Al₅As₃Se₃ (Pmm2), under 1 GPa pressure; HSE; distance from As to its farthest first-shell neighbor 2.453 Å; relative volume change -1.865 %
Al₂LuO₆Y (P3̄m1); r²SCAN; calculated smallest valence-to-conduction band gap at the same k-point 4.632 eV
GeNi₃Te₄ (I4̄2m); HSE; V/N 23.9 Å³ per atom
GeNbW (P4/nmm), constrained to the ZrWGe lattice; r²SCAN; N(E) within ~0.2 eV of EF 0.662 states/eV per atom
FeNiPt₂ (P4/mmm), under biaxial strain of +1.5% in the (001) plane; PET-OMat-S (machine-learned potential); V/N 13.8 Å³ per atom
NSe₂ (Im3̄); MACE-MPA-0+D3(BJ) (machine-learned potential); V/N 26.6 Å³ per atom
RuRhCo2Al4 (I4/mmm), +1.5% biaxial strain in the (001) plane, other dimensions held; SevenNet-l3i5 (machine-learned potential); total energy per atom referenced to zero strain 7.593 meV/atom; average of the two in-plane principal stresses (tension taken as positive) 6.131 GPa
AlBr₄Hg (P1̄); HSE06+D3(BJ); calculated band gap 3.34 eV
Ge₂La₂Te₇ (C2/m); GGA-PBEsol; V/N 37.1 Å³ per atom
AuCu₇In (Imm2); r²SCAN; V/N 13.3 Å³ per atom
Cs₂Li₄O₆W (P3̄m1); HSE; calculated smallest valence-to-conduction band gap at the same k-point 4.611 eV
OZn (P3m1); M08-HX; calculated band gap 5.90 eV [experiment: OZn (wurtzite, P63mc): band gap = 3.2 eV]
TiCo (Pnma); MACE-MPA-0 (machine-learned potential); shear modulus (VRH average) 47.74 GPa; aggregate Young's modulus Y (VRH) 128.1 GPa; Poisson's ratio (Voigt–Reuss–Hill average) 0.342; polycrystalline longitudinal elastic wave velocity vl 5.468 km s⁻¹; shear sound speed (polycrystalline) 2.680 km s⁻¹; ΘD (elastic) 377.8 K [experiment: TiCo (Pm-3m): shear modulus = 54 GPa, Young's modulus = 143 GPa, Debye temperature = 400 K (from elastic constants, quoted from Siethoff)]
LaGaH4F2 (I4/mmm); r²SCAN; conduction-band effective mass 0.91 m_e
F₆MoV (R3̄); DFT-LDA (remark: doubtful: it includes the strain energy of another functional's geometry); formation energy from the elements -2.75 eV/atom
CdCl₄K₂ (C2/m); PBEsol+D3(BJ); calculated band gap 3.74 eV
Ga4TeSeS2, sheet, +1.5% uniaxial strain along a shortest lattice vector, other dimensions held; CHGNet 0.3.0 (machine-learned potential); total energy per atom referenced to zero strain 0.632 meV/atom; uniaxial membrane stress (negative in compression) 0.436 N/m
CGa₂GeTi₄ (P3̄m1); r²SCAN; formation energy from the elements -0.59 eV/atom
NbS₅SeSn₂ (P3m1), -2.25% axial strain in the [112̄0] direction; r²SCAN+rVV10; lattice parameter a 3.586 Å; cell length c 18.04 Å; ρ 4.775 g/cc; mean distance to the closest neighbouring atom 2.537 Å; minimum distance from S to its nearest neighbors 2.498 Å; distance from S to its farthest first-shell neighbor 2.565 Å
Te₄V₅ (I4/m); optB88-vdW; N(E) within ~0.2 eV of EF 0.657 states/eV per atom; spin polarization near the Fermi level -10.14 %; max. atomic spin moment ms 0.161 Bohr magnetons
GaIn₃Se₄ (P3m1), -0.8% axial strain in the [112̄0] direction; r²SCAN+D3(BJ); calculated band gap 0.84 eV
As₃Hg₃Pb₂Sb₃Sn (Cm); r²SCAN; ρ 7.297 g/cc; mean distance to the closest neighbouring atom 2.699 Å; lattice parameter a 7.821 Å; unit cell dimension b 13.59 Å; cell length c 7.845 Å; conventional unit-cell parameter β 109.6 degrees
In₂Os (Fddd); GGA-PBEsol (remark: without LO-TO splitting); highest-frequency Γ mode without LO–TO splitting 228 1/cm
ScTe₂ (Immm), +0.5% axial strain in the [010] direction; r²SCAN; N(E) within ~0.2 eV of EF 0.305 states/eV per atom; axial stress under uniaxial loading (tensile positive) 0.513 GPa